Simulation summary

- tetragonal Na2MnZnSb2 (sodium manganese zinc antimonide) (P-4m2, tetragonal), +3% biaxial strain in the (001) plane, other dimensions held: DFT-PBE maximum local spin moment 3.874 μ_B, elastic strain energy 9.512 meV atom⁻¹, mean in-plane stress (negative in compression) 1.997 GPa
- BiFeO3 (P4mm), at 3 GPa: DFT (r2SCAN) maximum local spin moment 3.918 μ_B [measured: BiFeO3 (R3c) at ambient pressure: ordered moment 3.8 μB (for Fe, approximate)]
- monoclinic NiVBiO6 (nickel vanadium bismuth oxide) (Cc, monoclinic): r2SCAN+rVV10 maximum local spin moment 1.014 μ_B
- Sr3CdCrO6 (R-3c): PBE+U maximum local spin moment 2.030 μ_B
- rhombohedral manganese(II) metasilicate (MnSiO3) (R-3, rhombohedral), on the lattice of MnGeO3: DFT (r2SCAN) maximum local spin moment 4.538 μ_B
- tetragonal Sr2MnO4 (strontium manganese oxide) (I4/mmm, tetragonal): r2SCAN+rVV10 maximum local spin moment 2.725 μ_B [measured: ordered moment 2.42 μB (K2NiF4 type, for Mn, along c, neutron diffraction)]
- monoclinic MgMnSeTe (Pm, monoclinic), +1% uniaxial strain along [001]: DFT-PBEsol maximum local spin moment 4.173 μ_B, elastic strain energy 0.527 meV atom⁻¹, axial stress under uniaxial loading (tensile positive) 0.796 GPa
- monoclinic PbNiCl4 (lead nickel chloride) (C2/m, monoclinic), -3% biaxial strain in the (100) plane: DFT-PBE maximum local spin moment 1.468 μ_B
- rhombohedral AgCrSeTe (R3m, rhombohedral), -1.5% biaxial strain in the (0001) plane: MS2 maximum local spin moment 2.717 μ_B
- clinopyroxene CaCoSi2O6, spins ferromagnetic: PBE+U maximum local spin moment 2.662 μ_B [measured: CaCoSi2O6 (C2/c): ordered moment 3.3 μB (for Co, neutron powder diffraction)]
- orthorhombic CsScV2O7 (cesium scandium vanadium oxide) (Pmc2_1, orthorhombic): DFT (r2SCAN) maximum local spin moment 0.000 μ_B
- orthorhombic Na3Fe2O4 (sodium iron oxide) (Cmcm, orthorhombic): DFT (r2SCAN) maximum local spin moment 3.570 μ_B
- tetragonal Sn2HfRuO6 (tin hafnium ruthenium oxide) (P4/mmm, tetragonal), at 16 GPa: hybrid DFT (HSE06) maximum local spin moment 1.383 μ_B
- tetragonal BaTi3O6 (barium titanium oxide) (P4/mmm, tetragonal): DFT-PBEsol (remark: doubtful) maximum local spin moment 1.372 μ_B
- RbVCl3 (P63/mmc), +2.25% biaxial strain in the (0001) plane: DFT-PBE maximum local spin moment 2.607 μ_B, elastic strain energy 2.135 meV atom⁻¹, mean in-plane stress (negative in compression) 0.650 GPa [measured: unstrained RbVCl3 (P63/mmc): ordered moment 2.31 μB (for V, extrapolated to 0 K, by neutron scattering)]
- K2MnP2O7 (P-421m): DFT (r2SCAN) maximum local spin moment 4.530 μ_B
- 1T-Li2MnO2, +0.5% uniaxial strain along [0001]: SCAN maximum local spin moment 4.513 μ_B
- monoclinic Ni2As2VO8 (P2_1/c, monoclinic): DFT (r2SCAN) maximum local spin moment 2.590 μ_B
- orthorhombic Li2MgMnF7 (lithium magnesium manganese fluoride) (Ima2, orthorhombic): DFT (r2SCAN) maximum local spin moment 3.740 μ_B
- monoclinic Na2VAlO4 (sodium vanadium aluminum oxide) (C2/m, monoclinic), spins alternating (001) planes: HSE03 maximum local spin moment 1.556 μ_B
- orthorhombic KMn3F7 (potassium manganese fluoride) (Imma, orthorhombic): DFT (r2SCAN) maximum local spin moment 4.620 μ_B
- hexagonal Zr-Mn-Ni compound Zr2MnNi3 (P6_3/mmc, hexagonal): DFT-PBE maximum local spin moment 2.440 μ_B
- MnPS3, sheet: DFT-PBE (remark: not the ground state) maximum local spin moment 4.079 μ_B
- LiCoMnO3 (P-1): DFT (r2SCAN) maximum local spin moment 3.660 μ_B